compound; symmetry; measured; method; result
Zr6P2N; #12; -; r²SCAN; "interband ε2 (3 eV) 13; interband ε2 (5 eV) 9.6"
Al3In4ZnBa2; #115; -; r²SCAN; "field gradient Vzz (Ba) 3.62 ×10²¹ V/m²; field gradient's asymmetry (Ba) 0.42; quadrupole coupling size (Ba) 20.7 MHz; highest NQR line (Ba) 10.6 MHz; field gradient Vzz (Zn) -3.58 ×10²¹ V/m²; field gradient's asymmetry (Zn) 0.00"
La2ScPt4Ge3; P-4m2; -; r²SCAN; "quadrupole coupling size (Sc) 16.1 MHz; highest NQR line (Sc) 3.45 MHz"
AuSbS; #198; -; r²SCAN; "mean Bader charge (Au) -0.19 e; mean Bader charge (Sb) 0.87 e; mean Bader charge (S) -0.69 e"
ThSe2Br2; #12; -; r2SCAN+rVV10; elastic constant (C46) -0.5 GPa
D019 Co3W; #194; -; r²SCAN; "field gradient Vzz (W) -7.21 ×10²¹ V/m²; field gradient's asymmetry (W) 0.92; field gradient Vzz (Co) 3.25 ×10²¹ V/m²; field gradient's asymmetry (Co) 0.69; quadrupole coupling size (Co) 33.0 MHz; highest NQR line (Co) 6.72 MHz"
Ti2Pd2InAl; P-6m2; -; r²SCAN; "states at the Fermi level per eV per atom of its element (Ti 3d) 1.25; states at the Fermi level per eV per atom of its element (Pd 4d) 0.22; states at the Fermi level per eV per atom of its element (In 5s) 0.028; states at the Fermi level per eV per atom of its element (In 5p) 0.33; states at the Fermi level per eV per atom of its element (Al 3p) 0.33"
ordered Cs2.5Rb0.5Bi; #187; -; r2SCAN+rVV10; "calculated least direct gap 0.36 eV; calculated band gap with spin-orbit coupling 0.00 eV"
tungstenite (tungsten(IV) sulfide); #194; smallest direct gap 1.97 eV (spectroscopic ellipsometry), band gap 1.3 eV (single crystal, p-type); GW (G₀W₀@r2SCAN); "calculated least direct gap 2.26 eV; quasiparticle weight at valence top 0.77; quasiparticle weight at conduction bottom 0.78; calculated band gap with spin-orbit coupling 1.50 eV; calculated least direct gap with spin-orbit coupling 2.06 eV"
GaIr5; #65; -; r²SCAN; "mean Bader basin volume (Ir) 15.1 Å³; mean Bader basin volume (Ga) 9.7 Å³"
Cu2La2SrO6; #139; -; r²SCAN; mean spins with what they induce (Cu) 0.60 μB
Mg2B; R-3m; -; r²SCAN; "mean Bader basin volume (Mg) 15.7 Å³; mean Bader basin volume (B) 14.1 Å³"
C11H11F3N2O3S; P-1; -; r2SCAN+rVV10; distance to the next valence band 0.00 eV
Ba5P8; #12; -; r2SCAN+rVV10; bulk modulus 43 GPa
Ga10PdSr2; #139; -; r²SCAN; volume 20 Å³/atom
Ti3SbS8; #166; -; r2SCAN+rVV10; "permittivity at 633 nm (ε1) 4.5; permittivity at 633 nm (ε2) 8.9"